Calculated properties

Na₂B₂Se₇ (#2), neutral oxygen in an interstitial position (Oᵢ), pure-element reservoirs, 44-atom supercell by HSE => formation enthalpy -1.20 eV
Fe₃PtNi₂ intermetallic (#123), (110) slab, thickness t = 5.5 Å by GGA-PBEsol (remark: doubtful) => spin polarization P close to the Fermi level -53.80 %
Mn7As4 (P-6m2) by PET-OMat-S (machine-learned potential) => volume per atom 14.0 Å3/atom
CoAg₃Al₃ intermetallic (#160), (11-20) slab, thickness t = 7.1 Å by r²SCAN (remark: doubtful: the cells may differ in a second way, such as a distortion that only some of them made, so their differences needn't come from the stated change) => average nearest-neighbour interatomic distance 2.554 Å
ZrRh (Cmcm) by HSE => electronic density of states near the Fermi level (within about 0.4 eV) 0.339 states/eV per atom
Hf₂Pd₃Ag intermetallic (#99) by GGA-PBEsol (remark: without LO-TO splitting) => highest optical phonon frequency at Γ 188 1/cm
nickel oxide (NiO) (#139) by r2SCAN+rVV10 => bulk modulus B0 224 GPa [measured: NiO (NaCl type, Fm-3m): bulk modulus 196 GPa (mean cation polyhedral modulus, equals crystal's by symmetry)]
ruthenium nitride (RuN₂) (#58) by HSE => formation energy from the elements 0.35 eV/atom
HfPt₆Cu intermetallic (#123), neutral hafnium vacancy defect (v_Hf), simulation box of 32 atoms by GGA-PBEsol => electronic density of states near the Fermi level (within about 0.4 eV) 0.857 states/eV per atom
Pt5SnSb (P4/mmm), neutral Pt vacancy (10-fold site), 28-atom cell by rev-vdW-DF2 => electronic density of states near the Fermi level (within about 0.4 eV) 0.404 states/eV per atom
calcium zinc aluminum silicide (CaZn₂AlSi) (#119), neutral calcium vacancy defect (v_Ca), pure-element reservoirs, 25-atom supercell by DFT-LDA (remark: doubtful: it includes the strain energy of another functional's geometry) => formation enthalpy 3.16 eV
RhCoZnAl intermetallic (#216), (110) slab, thickness t = 4.1 Å by DFT-LDA => vacuum work function 4.63 eV
Pt₃Au intermetallic (#123), indium on the gold site (In_Au), dopant: In, 25% by r²SCAN => lattice parameter a 2.806 Å, lattice parameter c 8.110 Å, average distance from the impurity site to the 12 nearest atoms 2.850 Å, ΔV_atom/V_atom 0.646 %
La2GeI2 (R-3m), sheet, 2 layers by rev-vdW-DF2 => EA 4.63 eV
copper cobalt chromium sulfide (CuCoCr₄S₈) (#216), neutral sulfur vacancy defect (v_S) (next to 1 Co and 3 Cr), simulation box of 28 atoms by HSE => electronic density of states near the Fermi level (within about 0.4 eV) 0.034 states/eV per atom, spin polarization P close to the Fermi level 97.83 %, net spin magnetisation per cell 30 μB, maximum atom-resolved spin moment 3.007 μB
Bi₂SSe₂, neutral selenium vacancy defect (v_Se) (6-fold site) in a sheet, simulation box of 35 atoms by HISS => calculated widest gap in the density of states around EF 1.031 eV, calculated occupied-unoccupied gap 1.031 eV
gallium aluminum nitride (Ga₃AlN₄) (#160), (11-20) slab, thickness t = 4.7 Å by HSEsol+SOC => calculated band gap 2.46 eV [measured: Ga3AlN4 (alloy, P63mc): band gap 3.95 eV (film, 106 nm, 300 K, spectroscopic ellipsometry)]
CrW₂Se₄Te₂ (#156) by DD-RSH-CAM (remark: not the ground state; doubtful: the cells may be in different spin or electronic states, so their differences needn't come from the stated change) => calculated occupied-unoccupied gap 1.193 eV
calcium iron iridium phosphide (CaFeIrP₂) (#119), neutral phosphorus vacancy defect (v_P), simulation box of 25 atoms by v2-sregTM => electronic density of states near the Fermi level (within about 0.4 eV) 0.470 states/eV per atom
calcium platinum silicide (Ca₃Pt₄Si₂) (#12), gallium on the silicon site (Ga_Si), on 1 of 6 sublattice sites by GGA-PBEsol => substitution energy 0.40 eV
Ag2Cu3 (P42/m), Cd substituting for Cu (next to 6 Ag and 6 Cu), 1 in 18 by HSE => substitution energy -0.14 eV
Al₃InP₂As₂ (#8) by N12-SX => calculated lowest direct bandgap 2.617 eV
mercury zinc selenide (HgZn₂Se₃) (#9) by PET-OMat-S (machine-learned potential) => bulk modulus B0 50 GPa
KAsF6 (C2/m) by r²SCAN => formation energy from the elements -2.63 eV/atom
cesium osmium chloride (Cs₂OsCl₆) (#225), (110) slab, thickness t = 10.8 Å by HSE => maximum atom-resolved spin moment 1.632 μB
Ti₂CrGa₂ intermetallic (#127) by TM => calculated band gap 0.00 eV
VSn2Se6 (R-3), sheet, 1 layer by PET-MAD-S 1.6 (machine-learned potential) (remark: doubtful: it includes the strain energy of another functional's geometry) => formation energy from the elements -0.47 eV/atom
francium hafnium telluride (Fr₄HfTe₄) (#121) by GGA-PBEsol => formation energy from the elements -0.96 eV/atom
Bi₂PbPo₄ (#166), 2D sheet, 1-layer-thick film by rVV10 => formation energy from the elements -0.08 eV/atom
Sc₂SSe₂ (#71), arsenic on the selenium site (As_Se), dopant: As, 6.25% by HSE (remark: doubtful: the cells may be in different spin or electronic states, so their differences needn't come from the stated change) => calculated occupied-unoccupied gap 0.000 eV
CaAu₂GaAl intermetallic (#129), neutral gallium vacancy defect (v_Ga), simulation box of 30 atoms by GGA-PBEsol => electronic density of states near the Fermi level (within about 0.4 eV) 0.441 states/eV per atom
calcium manganese iodide (Ca₂MnI₆) (#148), 2D sheet, N = 2 layers by PBEsol+SOC => net magnetization 0.56 μ_B/atom